Compound, Space group, Case, measured, Theory, Remark, Result
BiCuSCl2, "Cmcm, orthorhombic", uniaxial strain ε = -3% along [010], -, DFT (PBE), -, largest Bi–ligand distance in the first coordination shell 3.204 Å; mean lateral strain ε_lat 0.763 %
RuCoSi2, "P4mm, tetragonal", at p = 6 GPa, -, DFT (PBE), -, dilatation ΔV/V -2.769 %
NbRuBa2O6, "P4/mmm, tetragonal", -, -, MACE-MPA-0 (machine-learned potential), -, Hill shear modulus 70.66 GPa; polycrystalline Young's modulus (Hill) 184.0 GPa; C11 256.2 GPa; C12 105.0 GPa; C13 113.8 GPa; C33 219.7 GPa
KTl2Bi, Fm-3m, -, -, LAK, -, mean density of states in a window of roughly ±0.2 eV centred on EF 0.086 states/eV per atom
AlInAsSb, "Pmm2, orthorhombic", -, -, RPBE, -, cell volume per atom 30.8 Å³/atom
InSc5N6, "C2/m, monoclinic", -, -, DFT (PBEsol), -, cell volume per atom 11.4 Å³/atom
trigonal trimagnesium diarsenide, -, -, -, SevenNet-l3i5+D3(BJ) (machine-learned potential), -, Hill shear modulus 23.71 GPa; polycrystalline Young's modulus (Hill) 62.82 GPa; C11 102.7 GPa; C12 56.67 GPa; C13 38.27 GPa; C33 77.95 GPa
beta-quartz silicon(IV) oxide, -, -, SiO2 (phase not stated): band gap 9.0 eV (indirect), DFT (PBE), -, calculated energy band gap 6.13 eV
Ti2HfSiO8, "Pmmm, orthorhombic", -, -, DFT (r2SCAN), -, lattice parameter a 2.959 Å; b 6.464 Å; unit-cell edge length c 6.511 Å; density 5.738 g/cc; avg. NN distance rNN 1.904 Å; distance from titanium to the closest atom in its first coordination shell 1.904 Å
BaMgTe2O7, Ama2, +3% uniaxial strain along [100], -, DFT (PBEsol), -, average electron effective mass 1.13 m_0
HfGe2SiO8, P3, -, -, DFT (PBEsol), doubtful, hole effective mass (harmonic mean over directions) 2.761 m_0
LiSbSe2, "R-3m, rhombohedral", -, -, SevenNet-0 (machine-learned potential), -, K0 38 GPa
GaAlSb2, R3m, -, -, DFT (r2SCAN), -, cell volume per atom 29.2 Å³/atom
VTi2ZrSi4, "Pmmm, orthorhombic", at p = 3 GPa, -, r2SCAN+D3(BJ)-ATM, -, cell volume per atom 14.4 Å³/atom
PtZrS2Se2, "Pm, monoclinic", -, -, r2SCAN+rVV10, doubtful: it includes the strain energy of another functional's geometry, formation energy -1.01 eV per atom
NbV2TiO8, "Pm, monoclinic", -, -, PET-OMat-S (machine-learned potential), -, lowest optical-branch frequency at the BZ center (negative for an imaginary mode) 34.29 cm-1
Zn3As2, Pn-3m, -, -, PW91, doubtful, mean density of states in a window of roughly ±0.2 eV centred on EF 0.168 states/eV per atom
SnNiAg2, "Fm-3m, cubic", at p = 6 GPa, -, r2SCAN+rVV10, -, cell volume per atom 15.8 Å³/atom
SnGeSiSe6, "P2, monoclinic", -0.8% isotropic strain within the (100) plane, -, MACE-MPA-0 (machine-learned potential), -, E_strained − E_unstrained 0.575 meV per atom; direction-averaged in-plane stress σip (positive for tension) -0.302 GPa
NbTiN2, "P4/mmm, tetragonal", uniaxial strain ε = +1% along [001], -, DFT (PBEsol), -, cell volume per atom 10.0 Å³/atom
VHf2TiO8, "P2, monoclinic", -, -, DFT (PBEsol), -, cell volume per atom 12.4 Å³/atom
AlCrTiC, "P-6m2, hexagonal", "P3m1 site ordering, fraction of unlike pairs = 0%", -, MACE-MPA-0 (machine-learned potential), -, Hill shear modulus 103.5 GPa; polycrystalline Young's modulus (Hill) 255.7 GPa; maximum phonon frequency at Γ (simulation cell) 622.6 cm-1; E − E(P63mc ordering) 24.09 meV per atom; Poisson's ratio (Voigt–Reuss–Hill average) 0.235; longitudinal acoustic velocity (polycrystalline average) 8.037 km s⁻¹
Cu3InO2, "P2, monoclinic", uniaxial strain ε = +2.4% along [100], -, DFT (PBE), -, E_strained − E_unstrained 0.394 meV per atom; longitudinal stress in uniaxial tension (+) or compression (−) 0.387 GPa
PbAuYMg, "F-43m, cubic", "(001)-plane biaxial strain: +2%, cell clamped out of plane", -, revPBE, -, calculated energy band gap 0.00 eV
cubic perovskite strontium titanium trioxide, -, -, "electron mass 1.5 mₑ (a cyclotron mass, at a low temperature, by quantum oscillations, on electron-doped single crystals)", DFT (PBE), -, average electron effective mass 0.58 m_0
α-cristobalite germanium(IV) oxide, "P4_12_12, tetragonal", "(001)-plane biaxial strain: -2.4%, cell clamped out of plane", "unstrained GeO2 (rutile, P42/mnm): band gap 4.6 eV", DFT (LDA), -, calculated lowest direct band-gap energy E_dir 2.984 eV
Zn3P2O8, "C2/c, monoclinic", -, -, DFT (PBEsol), -, calculated energy band gap 3.33 eV
Mo7ZrSi8, "Pmmm, orthorhombic", in the ZrTi7Si8 lattice, -, DFT (LDA), -, mean density of states in a window of roughly ±0.4 eV centred on EF 0.758 states/eV per atom
In4PAsSb2, "Pmm2, orthorhombic", -, -, PET-OMat-S (machine-learned potential), -, Debye temperature from elastic constants 211.9 K
caesium lead triiodide (CsPbI3), "Pm-3m, cubic", at p = 2 GPa, "CsPbI3 (Pnma) at ambient pressure: volume 47.46 Å³/atom (295 K, diffraction)", MACE-MPA-0 (machine-learned potential), -, cell volume per atom 47.7 Å³/atom
Zn4SSe2Te, P3m1, -, -, MACE-MPA-0 (machine-learned potential), -, formation energy -0.65 eV per atom
Ag2H6SeSO10, P1, on the lattice of Na2H6SeSO10, -, DFT (PBEsol), -, lowest optical-branch frequency at the BZ center (negative for an imaginary mode) 45.18 cm-1; mean electronic dielectric constant ε∞ 3.016; long-wavelength refractive index n∞ averaged over polarisation directions 1.737